When Hf_Nb (16-fold site) in Be3Nb (space group R-3m) (1 of 12 replaced) is calculated with DFT-HSE06 (remark: doubtful: it includes the strain energy of another functional's geometry), the substitution energy is 0.61 eV.
We ran PET-OMat-S+D3(BJ) (machine-learned potential) on Cu_Si in 3C-carborundum (space group F-43m) (1 of 27 replaced) and found that its substitution energy is 5.28 eV.
We ran DFT-PBEsol on the (010) surface of CuInGa3 (space group P21/m) (5.8 Å film) and found that its E_surf is 0.77 J/m2.
When Co_S[0] in cobalt phosphosulphide (space group Pmn2_1) (24-atom host supercell) is calculated with DFT-PBEsol, the total spin magnetic moment of the cell is 1 Bohr magnetons and the highest spin magnetic moment among all atomic sites is 0.881 Bohr magnetons.
We ran DFT-PBEsol on the (0 0 1) face of PtCu8 (space group I4/mmm) (3.6 Å thick) (remark: doubtful) and found that its density of states within about 0.2 eV of the Fermi energy is 0.319 states/eV per atom.
We ran DFT-r2SCAN on H_i[0] in MnRh6Pt (space group Pmmm) (relative to the pure elements, supercell of 32 atoms) and found that its E_f is 0.10 eV.
We ran DFT-HSE06 on H_i[0] in PbSn4Se5 (space group C2/m) (relative to the pure elements, supercell of 30 atoms) (remark: doubtful: it includes the strain energy of another functional's geometry) and found that its E_f is 1.32 eV.
We ran DFT-PBEsol on Sr_Lu in fergusonite lutetium orthoniobate (space group C2/c) (1 of 4 replaced) (remark: doubtful: the moment doesn't fit the electron count, so bands are partly filled on this k-mesh) and found that its total spin magnetic moment of the cell is 0.798 Bohr magnetons and its highest spin magnetic moment among all atomic sites is 0.073 Bohr magnetons.
When Pd_B (site 2 of 4) in B3Si (space group Imma) (1 of 24 replaced) is calculated with DFT-PBEsol, the substitution energy is 3.79 eV.
When Mg6Cd15SbTe20 (space group Cm) is calculated with DFT-HSE06, the calculated HOMO-LUMO gap is 0.000 eV.
When La2Pt3AgGe4 (space group C222) is calculated with DFT-r2SCAN, the a is 6.255 angstrom, the lattice constant b is 6.259 angstrom and the c-axis length is 10.11 angstrom.
We ran DFT-r2SCAN on Se substituting for Ta in M-type GdTaO4 (space group C2/c) (1 in 4) and found that its calculated largest eigenvalue gap in the neighborhood of the Fermi level is 2.313 eV and its calculated HOMO-LUMO gap is 1.083 eV.
We ran DFT-r2SCAN on a neutral Al vacancy in Pd4In3Al (space group R3) (32-atom cell, from the pure elements) (remark: doubtful) and found that its E_f is 2.51 eV.
When a (110)-oriented slab of Ta3Pt4 (t ≈ 7 Å, outermost Ta atoms replaced with Nb) is calculated with DFT-r2SCAN, the vacuum work function is 4.63 eV.
When V_Mo[0] in NbW6Mo (space group P4/mmm) (32-atom host supercell) is calculated with DFT-PBEsol, the density of states within about 0.4 eV of the Fermi energy is 0.514 states/eV per atom.
When IrAlO4 (space group Cmmm) is calculated with MACE-MPA-0 (machine-learned potential) (remark: without LO-TO splitting), the highest optical phonon frequency at Γ is 701 cm^-1.
When the (11-20) face of Zr2Nb2CN3 (space group R3m) (6.4 Å thick) is calculated with DFT-HSE06, the calculated electronic band gap is 0.00 eV.
When LaYGa2Al2 (space group P-3m1) is calculated with DFT-PBEsol, the volume per atom is 22.2 Å3/atom.
We ran evGW0@r²SCAN on B5N3P2 (space group R3m) and found that its calculated largest eigenvalue gap in the neighborhood of the Fermi level is 0.883 eV and its calculated HOMO-LUMO gap is 0.883 eV.
When In substituting for Mg in MgYNiCu (space group F-43m) (1 in 8) is calculated with DFT-HSE06, the density of states within about 0.4 eV of the Fermi energy is 0.540 states/eV per atom.
We ran DFT-HSE06 on the (0 1 0) face of InGa3PSb3 (space group P1) (4.3 Å thick) and found that its calculated lowest direct band-gap energy E_dir is 2.010 eV.
We ran DFT-PBEsol on V_Ba[0] in Ba2YbTaO6 (space group I4/mmm) (30-atom host supercell) (remark: doubtful: the cells may be in different spin or electronic states, so their differences needn't come from the stated change) and found that its total spin magnetic moment of the cell is 5 Bohr magnetons.
We ran WC on the (010) surface of La2ScTiO6 (space group P21/c) (11.3 Å film) and found that its highest spin magnetic moment among all atomic sites is 0.701 Bohr magnetons.
We ran DFT-PBEsol on the (1 1 0) face of magnesium germanium nitride (space group I-42d) (8.3 Å thick) and found that its E_vac − E_VBM is 5.38 eV.
We ran vdW-DF2 on Mn_Co (next to 4 Co and 8 Ni) in WCo3Ni4 (space group I4/mmm) (1 of 12 replaced) and found that its density of states within about 0.4 eV of the Fermi energy is 1.131 states/eV per atom, its electron spin polarization in an energy window around EF is -26.01 %, its total spin magnetic moment of the cell is 17.75 Bohr magnetons and its highest spin magnetic moment among all atomic sites is 3.070 Bohr magnetons.
We ran DFT (LDA) on Si substituting for As (site 1 of 4) in Ga2AlAs2Sb (space group P3m1) (1 in 12) and found that its calculated HOMO-LUMO gap is 0.000 eV.
When La2Cu2O5 (space group Pbam) is calculated with r²SCAN+D3(BJ), the volume per atom is 12.2 Å3/atom. Measurements on it find a volume of 12.44 Å³/atom (10 K, diffraction).
We ran AM05 on Ag_Ni (site 1 of 5) in Pt2PdNi5 (space group R3m) (20% Ag substitution) and found that its density of states within about 0.4 eV of the Fermi energy is 1.341 states/eV per atom, its electron spin polarization in an energy window around EF is -55.31 %, its total spin magnetic moment of the cell is 3.312 Bohr magnetons and its highest spin magnetic moment among all atomic sites is 0.765 Bohr magnetons.
We ran DFT-r2SCAN on Cs2Ru4As3P (space group Amm2) and found that its volume per atom is 24.2 Å3/atom.
When Si_O in delafossite ScCuO2 (space group R-3m) (1 of 14 replaced) is calculated with DFT-HSE06, the substitution energy is 8.32 eV.
We ran r²SCAN+rVV10 on ZrTaSnTe6 (space group P1) and found that its density of states within about 0.4 eV of the Fermi energy is 0.405 states/eV per atom.
We ran r²SCAN+SOC on the (11-20) surface of TaW2MoP4 (space group P-6m2) (4.8 Å film) and found that its vacuum work function is 4.59 eV.